[Stillinger-Weber (force field)] Cd3SeS2 (Cmc2_1, orthorhombic): mean atomic volume = 25.8 Å^3/atom
[DFT-PBE] ordered Mg0.25Zn0.75O (I-42m, tetragonal), V_{O}^{0}, 32-atom supercell, referenced to the pure elements: formation energy = 4.16 eV
[DFT-PBE] Al2PAs (Pmn21), (110) surface, 6.8 Å film (remark: doubtful: it includes the strain energy of another functional's geometry): surface energy γ = 0.74 J m-2
[PET-OMat-S (machine-learned potential)] ZrAsP (Pmc2_1, orthorhombic): bulk modulus B_0 = 116 GPa
[DFT (LDA)] Ni (Im-3m) (remark: doubtful): mean atomic volume = 10.1 Å^3/atom [lab value: Ni (Fm-3m): volume = 10.94 Å³/atom (diffraction)]
[DFT-HSE06] VHfS4 (P2/m, monoclinic), nanosheet, thickness of 2 layers: maximum spin magnetic moment on a single atom = 1.002 Bohr magnetons
[DFT-PBEsol] Pb5Se4Te (C2/m), (100) surface, 6.3 Å film: mean distance to the closest neighbouring atom = 2.846 Å, z_max − z_min of the slab's atomic positions = 4.958 Å, separation of the closest pair of atoms = 2.821 Å
[r2SCAN+rVV10] SnCu, film, in (10-10) orientation,, t ≈ 11 Å, outermost Sn atoms replaced with Bi: WF = 4.31 eV
[DFT-PBE] CuInTe2 (P3m1, trigonal), (11-20) surface plane, 4.4 Å thick: surface energy γ = 0.18 J m-2
[DFT-r2SCAN] ordered W0.5Mo0.5Se2 (C2/m, monoclinic), nanosheet, thickness of 2 layers: E_vac − E_CBM = 3.91 eV
[DFT-PBEsol] InN, film, in (10-10) orientation,, t ≈ 12 Å, outermost In atoms replaced with Ga: mean distance to the closest neighbouring atom = 2.033 Å, height difference Δz between the highest and lowest atoms = 9.717 Å, substituent–host nearest-neighbor distance in the film = 1.823 Å
[DFT-PBEsol] AlBN2 (R3m, rhombohedral), (11-20) surface plane, 14.2 Å thick (remark: doubtful: the cells may differ in a second way, such as a distortion that only some of them made, so their differences needn't come from the stated change): ionisation energy = 4.83 eV
[rev-vdW-DF2] MoSeTe (P-6m2, hexagonal), Bi_{Mo} (next to 6 Se), substituted fraction x = 1/8: substitutional energy = 3.75 eV
[DFT-PBE] PbCdTe2 (R-3m, rhombohedral), V_{Cd}^{0}, 28-atom supercell, referenced to the pure elements: formation energy = 1.27 eV
[RPBE] monoclinic HfO2 (P21/c), (010) surface, 10.4 Å film (remark: doubtful: it includes the strain energy of another functional's geometry): surface energy γ = 2.29 J m-2
[BLYP] PdPtSbBi (P3m1, trigonal), (11-20) surface plane, 4.2 Å thick: WF = 3.47 eV